Formula & Symmetry & Case & experimental value & Method & Remark & Result \\
\hline
L10 NiFe & P4/mmm & - & volume 11.49 Å³/atom (diffraction) & PBE & - & volume 11.3 Å³/atom \\
Sb₂SeTe₂ & - & two-dimensional crystal, parallel-stacked bilayer, Te on top of Te & - & PBE+D3(BJ) & doubtful & electron affinity 4.90 eV \\
orthorhombic CuGaSeS & I2₁2₁2₁ & SL with (m, n) = (1, 1) & - & PBEsol & doubtful: the gap is so narrow that the bands may be inverted & hole mass (harmonic mean over directions) 0.125 m_e \\
trigonal In₃GaTe₂S₂ & P3m1 & - & - & LDA & - & hole mass (harmonic mean over directions) 0.250 m_e \\